DFT results

DFT-PBEsol predicts that cubic Al<sub>3</sub>InSb<sub>4</sub> (Pm-3m, No. 221) (remark: doubtful) has an electronic density of states near the Fermi level (within about 0.4 eV) of 0.511 states/eV per atom.

r2SCAN+rVV10 gives monoclinic MgSn<sub>5</sub>O<sub>6</sub> (Cm, No. 8) a conduction-band effective mass of 0.32 m0.

DFT-PBE predicts that a sheet of HfTaSe4 has an a of 3.620 Å, a b-axis lattice constant of 6.287 Å and a distance between the outermost atomic planes of 3.257 Å.

DFT-r2SCAN gives tetragonal MoWO<sub>6</sub> (P4mm, No. 99) (remark: doubtful: the cell and its end members may not have kept one structure) a mixing energy relative to WO<sub>3</sub> and MoO<sub>3</sub> in the P4/nmm structure of 2.945 meV/atom.

DFT-PBE predicts that Cr substituting for Zn in rock-salt ZnO (Fm-3m) (1 in 16) has an a of 4.352 Å, an avg. dopant–NN distance (6 neighbors) of 2.054 Å and a relative change in volume per atom of 0.995 %.

DFT-PBE predicts that HfZrO4 (P21/m) has a calculated band-gap energy of 4.3 eV.

DFT-r2SCAN gives a (11-20)-oriented rhombohedral YAlO<sub>3</sub> surface (R-3c, No. 167) (10.5 Å thin film) a CBM depth below vacuum of 2.1 eV.

r2SCAN+rVV10 gives Sb<sub>W</sub> (site 1 of 2) in trigonal W<sub>2</sub>Mo<sub>2</sub>S<sub>5</sub>Se<sub>3</sub> (P3m1, No. 156) (site fraction 1/6) (remark: doubtful) a total spin moment per cell of 0.110 Bohr magnetons and a maximum site-projected spin moment of 0.046 Bohr magnetons.

DFT-PBEsol predicts that monoclinic In<sub>4</sub>AlP<sub>3</sub>As<sub>2</sub> (Cm, No. 8) has an a of 21.53 Å, a b-axis lattice constant of 4.156 Å, a unit-cell parameter c of 5.865 Å, a density of 4.795 g/cm^3, a mean nearest-neighbor separation of 2.491 Å and a ∠(a, c) of the conventional cell of 105.8 °.

DFT-PBEsol gives V<sub>Mg</sub> (q = 0) in monoclinic CaMgO<sub>4</sub> (P2<sub>1</sub>/c, No. 14) (supercell of 24 atoms) an average nearest-neighbor outward relaxation at the defect site of 0.172 Å and a displacement d<sub>max</sub> of the most displaced host atom of 0.289 Å.

DFT-PBE predicts that monoclinic Cd<sub>2</sub>P<sub>3</sub>I (C2/c, No. 15) has a density of 4.975 g/cm^3, a mean nearest-neighbor separation of 2.488 Å, an a of 8.379 Å, a b-axis lattice constant of 9.415 Å, a unit-cell parameter c of 7.630 Å and a ∠(a, c) of the conventional cell of 99.52 °. Measurements on it find a = 8.255, b = 9.304, c = 7.514 Å (on the paper's own axes).

r2SCANh predicts that BaSrCa2Ti4O12 (I4/mmm) (remark: doubtful: it includes the strain energy of another functional's geometry) has a mixing energy relative to BaCaTi<sub>2</sub>O<sub>6</sub> and SrCaTi<sub>2</sub>O<sub>6</sub> in the P4/mmm structure of 2.541 meV/atom.